Within SevenNet-l3i5 (machine-learned potential), tetragonal Al5CuPtAg (No. 99) (+1.5% uniaxial strain along [001]) is found to have a volume of 15.4 Å³ per atom. Within HISS, TaW4Ru4 (I4/mmm) is found to have a volume of 15.1 Å³ per atom. In experiments on YB12 (Fm-3m), the volume is 8.11 Å³/atom (diffraction). cubic YB12 (No. 225) was studied in r2SCAN-L, where its volume equals 8.1 Å³ per atom. Within SOGGA, monoclinic MgBa5 (No. 12) is found to have a volume of 51.2 Å³ per atom. trigonal Zr3Hf2N4 (No. 164) was studied in PBEsol, where its volume equals 12.9 Å³ per atom. Within r2SCAN, tetragonal VTaTi2N2 (No. 99) (-1% biaxial strain in the (100) plane) is found to have a volume of 11.8 Å³ per atom. Within rev-vdW-DF2, trigonal WTi2S2Se4 (No. 156) is found to have a volume of 21.0 Å³ per atom. orthorhombic Ag3CuLaSi2 (No. 38) was studied in PET-OMat-S (machine-learned potential), where its volume equals 18.5 Å³ per atom.